First-principles data

When SiAs (C2/m) is measured, b = 3.668, c = 9.529 Å (X-ray diffraction, on the paper's own axes) and the density is 3.76 g/cm³. monoclinic SiAs [C2/m, no. 12] was studied in r2SCAN+D3(BJ), where its lattice parameter along the a axis equals 16.15 angstrom, its length of lattice vector b equals 3.666 angstrom, its unit cell dimension c equals 9.593 angstrom, its volumetric mass density equals 3.776 g/cm3, its mean nearest-neighbour distance equals 2.352 angstrom and its β (conventional cell) equals 106.9 deg.

TaW₄ [I4/m, no. 87] was studied in r²SCAN, where its lattice parameter along the a axis equals 7.139 angstrom, its unit cell dimension c equals 3.189 angstrom, its volumetric mass density equals 18.73 g/cm3 and its mean nearest-neighbour distance equals 2.753 angstrom.

In the lab, MoTe2 (P63/mmc) shows a = 3.518, c = 13.974 Å (2H, literature diffraction data) and a density of 7.7 g/cm³ (hexagonal, 298 K). 2H-MoTe₂ [P6₃/mmc, no. 194] was studied in r2SCAN+rVV10, where its lattice parameter along the a axis equals 3.546 angstrom, its unit cell dimension c equals 14.21 angstrom, its volumetric mass density equals 7.538 g/cm3, its mean nearest-neighbour distance equals 2.724 angstrom, its shortest Mo nearest-neighbour distance equals 2.724 angstrom and its longest Mo–X distance (X = first-shell neighbor) equals 2.724 angstrom.

Within r²SCAN, La₄S₂TeSeH₄ [C2/m, no. 12] (+0.8% (001) biaxial strain) is found to have a lattice parameter along the a axis of 17.75 angstrom, a length of lattice vector b of 4.154 angstrom, a unit cell dimension c of 7.134 angstrom, a volumetric mass density of 5.744 g/cm3, a mean nearest-neighbour distance of 2.617 angstrom and a shortest La nearest-neighbour distance of 2.353 angstrom.

Experimentally, MgSe (Fm-3m) has a = 5.462 Å (rock salt) and a density of 4.21 g/cm³ (rock salt). Within r²SCAN, rocksalt MgSe is found to have a lattice parameter along the a axis of 5.464 angstrom, a volumetric mass density of 4.206 g/cm3, a mean nearest-neighbour distance of 2.732 angstrom, a shortest Se nearest-neighbour distance of 2.732 angstrom and a longest Se–X distance (X = first-shell neighbor) of 2.732 angstrom.

Al₂WO₆ [P-31m, no. 162] (-2.4% (0001) biaxial strain) was studied in r²SCAN, where its lattice parameter along the a axis equals 4.641 angstrom, its unit cell dimension c equals 4.353 angstrom, its volumetric mass density equals 6.826 g/cm3, its mean nearest-neighbour distance equals 1.874 angstrom, its shortest Al nearest-neighbour distance equals 1.869 angstrom and its longest Al–X distance (X = first-shell neighbor) equals 1.869 angstrom.

Experiment gives unstrained Li3Tl (Fm-3m) a = 6.671 Å (diffraction). Li₃Tl [Fm-3m, no. 225] (+0.5% (111) biaxial strain) was studied in r²SCAN, where its lattice parameter along the a axis equals 6.660 angstrom, its volumetric mass density equals 5.065 g/cm3, its mean nearest-neighbour distance equals 2.870 angstrom, its shortest Li nearest-neighbour distance equals 2.869 angstrom, its longest Li–X distance (X = first-shell neighbor) equals 2.888 angstrom and its out-of-plane strain ε⊥ for the (111) orientation equals -0.163 %.

Within r²SCAN, In₂BP₃ [I-4m2, no. 119] (-1.5% uniaxial strain parallel to [001]) is found to have a lattice parameter along the a axis of 3.791 angstrom, a unit cell dimension c of 16.96 angstrom, a volumetric mass density of 4.543 g/cm3, a mean nearest-neighbour distance of 2.314 angstrom, a shortest P nearest-neighbour distance of 2.152 angstrom and a longest P–X distance (X = first-shell neighbor) of 2.476 angstrom.